{"formula": "Ga2TeSe", "sg": "R3m", "case": "sheet, 3 layers", "xc": "PBE+D3(BJ)", "average electron effective mass [m₀]": 0.14}
{"formula": "tetragonal Pb₃ZrTi₂O₉", "sg": "P4mm", "case": "Pb-site Ga (site 2 of 3), 1 in every 6 substituted", "xc": "B3LYP", "calculated largest eigenvalue gap in the neighborhood of the Fermi level [eV]": 0.460, "calculated ε(lowest unoccupied) − ε(highest occupied) [eV]": 0.000}
{"formula": "3R-molybdenum disulphide", "sg": "R3m", "case": "free-standing 2D crystal, layer count 3", "xc": "DFT-LDA", "remark": "doubtful", "ionisation energy [eV]": 5.37, "measured": "MoS2 (2H monolayer, P63/mmc): ionisation energy 6.02 eV (monolayer, UPS)"}
{"formula": "monoclinic ZrSnSe₄", "sg": "P2/m", "case": "free-standing 2D crystal, 1-layer", "xc": "DFT-LDA", "work function φ [eV]": 6.14}
{"formula": "TiNiGe2", "sg": "Pmn21", "case": "(010) surface, 11.5 Å film", "xc": "DFT (PBEsol)", "surface energy γ [J m⁻²]": 1.31}
{"formula": "hexagonal Ni₂SbTe₂", "sg": "P6₃/mmc", "case": "(112̄0) facet, t_film = 7.8 Å", "xc": "DFT (PBE)", "mean density of states in a window of roughly ±0.4 eV centred on E_F [states/eV per atom]": 0.668}
{"formula": "magnetite (ferroferric oxide)", "sg": "Fd3̄m", "xc": "DFT (PBEsol)", "remark": "doubtful", "mean density of states in a window of roughly ±0.4 eV centred on E_F [states/eV per atom]": 0.496}
{"formula": "NiPdSi2", "sg": "Pmn21", "case": "(100) surface, 10.2 Å film", "xc": "DFT (PBEsol)", "surface energy γ [J m⁻²]": 1.79}
{"formula": "trigonal GaAlNAs", "sg": "P3m1", "xc": "DFT-LDA", "mean density of states in a window of roughly ±0.2 eV centred on E_F [states/eV per atom]": 0.150, "average electron speed at the Fermi level [10⁵ m/s]": 4.207}
{"formula": "orthorhombic ordered Si₁.₅Ge₀.₅C", "sg": "Imm2", "case": "(100) facet, t_film = 8.1 Å", "xc": "DFT (PBE)", "average nearest-neighbor distance [angstrom]": 1.965, "distance between the top and bottom atomic planes of the slab [angstrom]": 8.023, "shortest interatomic distance d_min [angstrom]": 1.812}
{"formula": "orthorhombic LiTaO₃ (lithium tantalate)", "sg": "Cmcm", "xc": "DFT (PBE)", "calculated direct band gap [eV]": 3.716, "measured": "LiTaO3 (R3c): smallest direct gap 4.9 eV (298 K)"}
{"formula": "hexagonal TaHfC₂", "sg": "P6̄m2", "case": "neutral Hf vacancy, 32-atom supercell, referenced to the pure elements", "xc": "DFT (PBE)", "remark": "doubtful", "energy of formation [eV]": 6.54}
{"formula": "hexagonal tantalum disilicide", "case": "(0001) facet, t_film = 8.7 Å", "xc": "PW91", "mean density of states in a window of roughly ±0.2 eV centred on E_F [states/eV per atom]": 0.731}
{"formula": "monoclinic Ag₂CuSn", "sg": "P2₁/m", "case": "(010) facet, t_film = 4.6 Å", "xc": "DFT (PBEsol)", "surface energy γ [J m⁻²]": 0.87}
{"formula": "Al2In3GaTe2Se4", "case": "sheet", "xc": "MACE-MPA-0 (machine-learned potential)", "E_mix (reference: In₅GaTe₂Se₄ and Al₅GaTe₂Se₄ sheets of the same type) [meV per atom]": 3.462}
{"formula": "trigonal NbVC", "sg": "P3m1", "xc": "PET-OMat-S (machine-learned potential)", "average volume per atom [Å^3/atom]": 12.6}
{"formula": "hexagonal SnO₂ (tin dioxide)", "sg": "P6₄22", "xc": "rigid-ion Morse (force field)", "average volume per atom [Å^3/atom]": 24.0, "measured": "SnO2 (P42/mnm): volume 11.92 Å³/atom (diffraction)"}
{"formula": "trigonal ordered ZnS₀.₇₅Se₀.₂₅", "sg": "P3m1", "case": "neutral Zn vacancy (site 4 of 4), 32-atom supercell", "xc": "DFT (PBEsol)", "remark": "doubtful: the moment doesn't fit the electron count, so bands are partly filled on this k-mesh", "total spin moment per cell [Bohr magnetons]": 0.802, "maximum site-projected spin moment [Bohr magnetons]": 0.119}
{"formula": "SrCa3Zn2N4", "sg": "Amm2", "xc": "DFT (PBEsol)", "VRH shear modulus G [GPa]": 43.58, "Young's modulus (Voigt–Reuss–Hill average) [GPa]": 111.2, "ω_max(Γ) of the simulation cell [cm⁻¹]": 687.3, "excess enthalpy over a mechanical mixture of I4/mmm Ca₂ZnN₂ and I4/mmm Sr₂ZnN₂ [meV per atom]": 23.22, "VRH Poisson's ratio": 0.276, "polycrystalline longitudinal elastic wave velocity v_l [km/s]": 5.954}
{"formula": "willemite-II Si3N4", "sg": "I-43d", "case": "neutral H interstitial, 28-atom cell, Si-rich", "xc": "DFT (PBEsol)", "energy of formation [eV]": 2.90}
{"formula": "orthorhombic CaI₂ (calcium iodide)", "sg": "Pnnm", "case": "neutral H interstitial, Ca-rich environment, 24 atoms per supercell", "xc": "PET-OMat-S (machine-learned potential)", "energy of formation [eV]": 2.06}
{"formula": "monoclinic Y₄HfTi₂SnO₁₄", "sg": "C2/m", "xc": "DFT-LDA", "remark": "doubtful: it includes the strain energy of another functional's geometry", "excess enthalpy over a mechanical mixture of R3̄m Y₄Ti₃SnO₁₄ and R3̄m Y₄Hf₃SnO₁₄ [meV per atom]": 1.171}
{"formula": "HfNbV4", "sg": "R-3m", "xc": "PET-MAD-S 1.6 (machine-learned potential)", "formation energy per atom [eV atom⁻¹]": 0.02}
{"formula": "Al2GaAs3", "sg": "P3m1", "case": "(11-20) surface, 8.0 Å film", "xc": "PBE0@PBE", "ionisation energy [eV]": 6.00}
{"formula": "orthorhombic ordered AlP₀.₇₅As₀.₂₅", "sg": "Amm2", "case": "(001) biaxial strain, ε_∥ = -1%", "xc": "DFT (PBE)", "a-axis length [angstrom]": 3.893, "lattice constant b [angstrom]": 7.786, "lattice constant c [angstrom]": 11.23}
{"formula": "rock-salt InN", "sg": "Fm-3m", "case": "(001) surface, 13.9 Å film", "xc": "DFT (PBE)", "work function φ [eV]": 4.14}
{"formula": "rhombohedral ordered In₀.₅Al₀.₅As₀.₅Sb₀.₅", "sg": "R3m", "xc": "DFT (PBEsol)", "a-axis length [angstrom]": 3.885, "lattice constant c [angstrom]": 20.95, "crystallographic density D_x [g/cm^3]": 6.157, "average nearest-neighbor distance [angstrom]": 2.734, "shortest interatomic distance d_min [angstrom]": 2.585}
{"formula": "orthorhombic Au₃Bi", "sg": "Pmmn", "case": "(100) facet, t_film = 9.3 Å", "xc": "MS2", "remark": "doubtful: it includes the strain energy of another functional's geometry", "surface energy γ [J m⁻²]": 0.90}
{"formula": "tetragonal ZrS (zirconium monosulfide)", "sg": "P4/nmm", "case": "(001) facet, t_film = 10.7 Å", "xc": "DFT (PBEsol)", "work function φ [eV]": 3.41}
{"formula": "B2 ScAl", "xc": "MACE-MPA-0 (machine-learned potential)", "average volume per atom [Å^3/atom]": 19.6}
{"formula": "monoclinic ordered In₀.₇₅Ga₀.₂₅Se", "sg": "Pm", "case": "free-standing 2D crystal, layer count 2", "xc": "HSE06 hybrid DFT", "calculated VBM–CBM gap [eV]": 1.82}
{"formula": "monoclinic InBiF₄", "sg": "P2₁", "xc": "SevenNet-0 (machine-learned potential)", "remark": "doubtful: it relaxed to a cell whose proportions differ from the given one's by over 8%", "ω_max(Γ) of the simulation cell [cm⁻¹]": 419.0}